DFT results

| Compound | Symmetry | Theory | Remark | Average volume per atom [Å^3/atom] | measured |
|---|---|---|---|---|---|
| TaMoN | P4/nmm | SevenNet-l3i5 (machine-learned potential) | - | 12.6 | volume = 12.34 Å³/atom (diffraction) |
| Co₃PdNi | R3m | EAM (force field) | - | 12.0 | - |
| Mg₂Zr₂Cd | I4/mmm | r2SCAN meta-GGA | - | 21.9 | - |
| Rb₂ReBr₆ | Fm3̄m | DFT (PBEsol) | not the ground state | 31.6 | - |